First-principles data

## hexagonal CsMgCl3 in P63/mmc
DFT-PBE results
volume per atom: 30.1 Å³ per atom

## HfNb3O8 in Immm, at 6 GPa
SevenNet-l3i5 (machine-learned potential) results
volume per atom: 12.1 Å³ per atom

## hexagonal silver oxide in P-3m1
PBE+D4 results
volume per atom: 14.1 Å³ per atom
expt.: Ag2O (Pn-3m): volume 17.50 Å³/atom (diffraction)

## LiAlC2O6 in R-3
MACE-MPA-0 (machine-learned potential) results
volume per atom: 9.0 Å³ per atom

## Mo2W2SSe7 in Pm, +3% equibiaxial strain in (001)
GFN1-xTB (tight binding) results
remark: doubtful: it relaxed to a cell whose proportions differ from the given one's by over 8%
volume per atom: 20.1 Å³ per atom

## GeSi2N4 in Pm, pressure: 5 GPa
GFN1-xTB (tight binding) results
volume per atom: 11.5 Å³ per atom

## ordered AlP0.5As0.5 in R3m, -1% equibiaxial strain in (0001)
rSCAN results
volume per atom: 21.3 Å³ per atom

## NiSi2 (nickel disilicide) in Fm-3m, under uniaxial strain of -1% in the [001] direction
DFT-PBEsol results
volume per atom: 13.0 Å³ per atom
expt.: unstrained NiSi2 (Fm-3m): volume 13.17 Å³/atom (diffraction)